In2SiTe [I-42d], temperature: 300 by Boltzmann equation in PET-MAD, on a structure that the potential relaxed and DFT didn't → relative weight of the Wigner coherence term in κ_lat at 300 K (BTE with an ML interatomic potential) 1.00 %, relative weight of the four-phonon channel in the scattering of phonons that carry heat, from MLIP-based Boltzmann transport at 300 K 19.0 %, mean free path above which phonons carry half of the heat at 300 K (Boltzmann transport, machine-learned potential) 85.2 nm, lattice thermal conductivity along the a axis at 300 K from the Boltzmann transport equation with a machine learning interatomic potential 5.33 W/(m·K), phononic thermal conductivity κph parallel to the crystallographic b axis at 300 K from the BTE with a machine learning potential (MLP) 5.33 W/(m·K), κL along c at 300 K (MLIP-BTE) 4.65 W/(m·K)
2H-WS2 [No. 194] by rev-vdW-DF2 → crystal density 7.61 g/cm3, energy relative to competing phases -893 meV atom⁻¹ [observed: density = 7.732 g/cm³ (tungstenite, calculated from X-ray cell)]
monoclinic Pd3Se4 [No. 12] by linear response in r2SCAN → EPC constant λ calculated with r2SCAN 0.48
orthorhombic CsNaCaI3Br [No. 62] by DFT (r2SCAN) → volume 40.9 Å3/atom
orthorhombic RuB2 by DFT (r2SCAN) → modulus of elasticity in shear 181 GPa, E 451 GPa [observed: Young's modulus = 366 GPa (polycrystal, nanoindentation)]
rhombohedral Nb3O [No. 167] by DFT (r2SCAN) → volume 14.9 Å3/atom
triclinic ErBO3 [No. 2] by PBE0 (remark: 4f levels left out) → calculated energy band gap 7.67 eV
cubic Au3NbTe4 [No. 215], temperature: 900, bands: hse06, carriers: electrons, doping: 19 by perturbation theory (r2SCAN) → high-frequency dielectric constant used as input to AMSET 10.2
rhombohedral Zr2Ru3SbAs [No. 160] by revTPSS → volume 17.4 Å3/atom
rhombohedral NpNbO6 [No. 148] by DFT (r2SCAN) → crystal density 5.99 g/cm3, energy relative to competing phases 120 meV atom⁻¹, cohesive energy of the solid 6.11 eV atom⁻¹
orthorhombic TlGaAl2As4 [No. 31] by r2SCAN+rVV10 → modulus of elasticity in shear 38 GPa, E 95 GPa
monoclinic Hg3Se2S [No. 5], (100) face by r2SCAN+rVV10 → E_vac − E_VBM 5.68 eV
Y3NiRh2 [Cmcm] by DFT (r2SCAN) → phonon-limited resistivity at 300 K along the most conductive direction (r2SCAN, with any spin-orbit correction) 24.50 micro-ohm cm
γ-GaSe [No. 160] by DFT (r2SCAN) → r2SCAN electronic dielectric constant 6.86 [observed: GaSe (phase not stated): electronic permittivity = 7.443 (high frequency)]
Rb2Er(SeO3)F3 [R3m] by r2SCAN+rVV10 → crystal density 5.28 g/cm3, energy relative to competing phases 47 meV atom⁻¹
orthorhombic ZnCr2N3 [No. 71], (150) face by DFT (r2SCAN) → E_surf 1.12 J m-2